Crystal	Space group	System	Method	Atomic volume [Å^3/atom]	experimental value
C54 TiSi2	Fddd	-1.2% uniaxial strain along [100]	DFT (PBEsol)	13.7	unstrained TiSi2 (Fddd): volume = 14.14 Å³/atom (diffraction)
Al₃P₂As	No. 156	+0.75% [11̄00] uniaxial strain	PET-OMAD-S (machine-learned potential)	21.3	-
PbSb2O6	C2/m	-	LDA+U	14.8	PbSb2O6 (P-31m): volume = 14.54 Å³/atom (diffraction)
LaSc₂NS₂	No. 164	-	mBEEF	17.6	-
BaSrO₂	No. 57	SL with (m, n) = (2, 2)	DFT (r2SCAN)	18.7	-
CaSnTe₂	No. 123	(001)-plane biaxial strain: -4.5%	revTPSS	29.5	-
HgGeS	No. 156	(0001)-plane biaxial strain: +2.4%	optB86b-vdW	25.8	-
Au₂Ag₈InSn	No. 8	-	hybrid DFT (HSE06)	18.5	-